Simulation summary

B1 lithium chloride | PBEsol | mean atomic volume: 16 Å^3/atom [experiment: volume = 17.00 Å³/atom (diffraction)]
monoclinic Al2 As2 Ga3 P3 [Cm] | PBE (remark: doubtful: the cell isn't fully relaxed) | mean atomic volume: 22 Å^3/atom
AlBNAs [R3m] | PBEsol | mean atomic volume: 12 Å^3/atom
monoclinic Na2 O3 Ru1 [C2/m] | PBE | mean atomic volume: 12 Å^3/atom [experiment: Na2 O3 Ru1 (C2/c): volume = 11.30 Å³/atom (diffraction)]
monoclinic Ge2 Hf1 O8 Zr1 [P2] | PBEsol | mean atomic volume: 12 Å^3/atom
orthorhombic Ba1 Ca1 Hf2 O6 [Amm2] | SevenNet-0 (machine-learned potential) | mean atomic volume: 14 Å^3/atom
TiBiRu2O6 [R3] | WC (remark: doubtful) | mean atomic volume: 12 Å^3/atom
HfSi2N4 [I-42d] | GFN1-xTB (tight binding) (remark: doubtful: it relaxed to a cell whose proportions differ from the given one's by over 8%) | mean atomic volume: 12 Å^3/atom
cubic K1 O6 Rb1 W2 [Fm-3m] | r2SCAN+rVV10 | mean atomic volume: 12 Å^3/atom
rhombohedral Co1 Fe2 Ni2 Pt3 [R3m] | EAM (force field) | mean atomic volume: 13 Å^3/atom
Mg6ZnCdO8 [Cm] | PW91 | mean atomic volume: 13 Å^3/atom
rhombohedral Al1 As2 B1 [R3m] | PBE | mean atomic volume: 19 Å^3/atom